DFT results

[r2SCAN meta-GGA] PtMg2 (space group I4/mcm, No. 140): shear modulus μ = 43.3 GPa, E = 109 GPa
[r2SCAN meta-GGA] LaNaTe4 (space group P4/nbm, No. 125): shear modulus μ = 16 GPa, E = 41 GPa
[DFT (PBE)] C54 titanium disilicide (space group Fddd, No. 70): shear modulus μ = 112 GPa, E = 266 GPa [experiment: shear modulus = 116.9 GPa (single crystal, Hill average of Nakamura's measured elastic constants), Young's modulus = 255.6 GPa (orthorhombic)]
[DFT (PBE)] Ir4V (space group I4/m, No. 87): shear modulus μ = 186.6 GPa, E = 469 GPa